Calculated properties

| Crystal | Space group | Case | Method | Remark | Result | experiment |
|---|---|---|---|---|---|---|
| InAlO3 | Imma | - | DFT (PBE) | - | cell length a 5.309 Å; lattice constant b 7.602 Å; lattice constant c 5.102 Å | - |
| ordered BiSbS0.5Te2.5 | Pm, No. 6 | freestanding sheet, 1-layer | PBE+D3(BJ) | - | cleavage energy E_cl 0.40 J/m^2 | - |
| ordered GaSe0.75S0.25 | P3m1, No. 156 | neutral Se-on-S antisite (site 1 of 2), 48-atom cell, chemical potentials of the pure elements | PBE+D3(BJ) | - | formation enthalpy 0.26 eV | - |
| ZrTa2C3 | P-3m1 | - | WC | - | density of states N(E) averaged over approximately E_F ± 0.2 eV 0.299 states/eV per atom | - |
| ordered Si0.125Ge0.875 | P-43m, No. 215 | - | DFT (PBEsol) | - | theoretical bandgap 0.17 eV | - |
| Sn3PbO4 | P4mm, No. 99 | freestanding sheet, 1-layer | HSE06@PBE | doubtful | EA 1.76 eV | - |
| MgCd3S4 | P-43m | Br substituting for S, 1 in 16 | DFT (PBE) | - | cell length a 5.924 Å; mean distance between the dopant and its 4 nearest neighbours 2.875 Å; volumetric strain based on volume per atom 2.777 % | - |
| Rh2CaO4 | Fd-3m, No. 227 | - | DFT (PBE) | - | harmonic mean of the directional hole effective masses 2.340 mₑ | - |
| ordered K0.5Na0.5F | R-3m, No. 166 | - | DFT (PBEsol) | - | volume 15.4 Å^3/atom | - |
| ordered NaMnP0.5As0.5 | P4mm, No. 99 | O incorporated on the P sublattice, 1-in-4 replacement | DFT-LDA | doubtful: it includes the strain energy of another functional's geometry | energy of substitution -0.86 eV | - |
| FeB-type NiY | - | - | PET-MAD-S 1.6 (machine-learned potential) | - | volume 20.0 Å^3/atom | volume 20.34 Å³/atom (diffraction) |
| PtS2 | P-3m1, No. 164 | freestanding sheet, 1-layer | PBE+D3(BJ) | - | EA 4.58 eV | - |